At the PBEsol level, tetragonal InV₂ (#139) shows a mean atomic volume of 15.5 Å3/atom.
At the SevenNet-0 (machine-learned potential) level, monoclinic CdMn₃Mg₄S₄Te₄ (#8) shows a mean atomic volume of 27.9 Å3/atom.
According to r²SCAN+D3(BJ), trigonal Hf₄SeSTe₆ (#156) has a mean atomic volume of 29.3 Å3/atom.
At the r2SCAN level, cubic BiSnBa₂O₆ (#225) shows a mean atomic volume of 15.5 Å3/atom.
According to r2SCAN, cubic Zr₂PbBaO₆ (#225) has a mean atomic volume of 14.6 Å3/atom.
According to PBEsol, monoclinic InLuBa₂O₅ (#8) has a mean atomic volume of 17.1 Å3/atom.
At the r2SCAN level, orthorhombic Pd₆SeS (#38) shows a mean atomic volume of 16.3 Å3/atom.
According to PBEsol, orthorhombic Al₂SrGe₂ (#69) has a mean atomic volume of 21.4 Å3/atom.
According to PBEsol, BaSrUNiO6 (F-43m) has a mean atomic volume of 13.7 Å3/atom.
At the r²SCAN+rVV10 level, hexagonal Al₃CuNb₂ (#194) shows a mean atomic volume of 15.0 Å3/atom.
According to PBEsol, trigonal Ni₆Sc₂Si (#164) has a mean atomic volume of 12.7 Å3/atom.
At the HSE06 level, orthorhombic TiZrO₄ (#51) shows a mean atomic volume of 11.6 Å3/atom.
At the r2SCAN level, Ca5ZnO6 (C2/m) shows a mean atomic volume of 13.1 Å3/atom.
At the PBEsol level, monoclinic AlCo₂Si (#4) shows a mean atomic volume of 11.1 Å3/atom.
At the GAM level, Cs4KCuO2Te (P4/mmm) shows a mean atomic volume of 39.2 Å3/atom.
At the PET-MAD-S 1.6+D3(BJ) (machine-learned potential) level, tetragonal Ba₂SeH₂ (#139) shows a mean atomic volume of 23.7 Å3/atom.
At the r2SCAN level, orthorhombic Sn₄PbHgTeSSe₄ (#65) shows a mean atomic volume of 27.5 Å3/atom.
At the PBEsol level, tetragonal RuK₂Cl₄Br₂ (#139) shows a mean atomic volume of 26.4 Å3/atom.
According to PBEsol, monoclinic CrMoAs₂P₂ (#8) has a mean atomic volume of 14.5 Å3/atom.
At the rMS-RPBEl level, tetragonal CdLi₂SiSe₄ (#121) shows a mean atomic volume of 24.9 Å3/atom.
According to MACE-MPA-0 (machine-learned potential), tetragonal Ga₂IrRuLa (#119) has a mean atomic volume of 19.4 Å3/atom.
According to r2SCAN, monoclinic Au₄Sr₂Ba₂As₃P (#5) has a mean atomic volume of 26.0 Å3/atom.
At the PBEsol level, monoclinic GaHf₂Si₂ (#12) shows a mean atomic volume of 16.5 Å3/atom.
According to SevenNet-0+D3(BJ) (machine-learned potential), monoclinic Pt₂Sn₃S₁₀ (#12) has a mean atomic volume of 20.5 Å3/atom.
According to vdW-DF3-opt1, TaTi2WMo2 (P4/mmm) has a mean atomic volume of 15.8 Å3/atom.
At the revTPSS level, rhombohedral Sn₃Ge₄C (#160) shows a mean atomic volume of 23.9 Å3/atom.
According to r2SCAN, CsRb2I3Br6 (C2/m) has a mean atomic volume of 39.1 Å3/atom.
According to non-SCC DFTB (tight binding), 4H-SiC has a mean atomic volume of 10.5 Å3/atom. Measurements on SiC (27-layer polytype, R3m) find a volume of 10.34 Å³/atom (diffraction).
At the r2SCAN level, PdNiAuIn2 (P3m1) shows a mean atomic volume of 18.0 Å3/atom.
At the r2SCAN level, tetragonal TiBaPN (#129) shows a mean atomic volume of 20.3 Å3/atom.
According to r2SCAN, rhombohedral Sn₂Ge₃SeTe₄ (#160) has a mean atomic volume of 29.1 Å3/atom.
According to PBEsol, orthorhombic AuCaSrN (#63) has a mean atomic volume of 21.0 Å3/atom.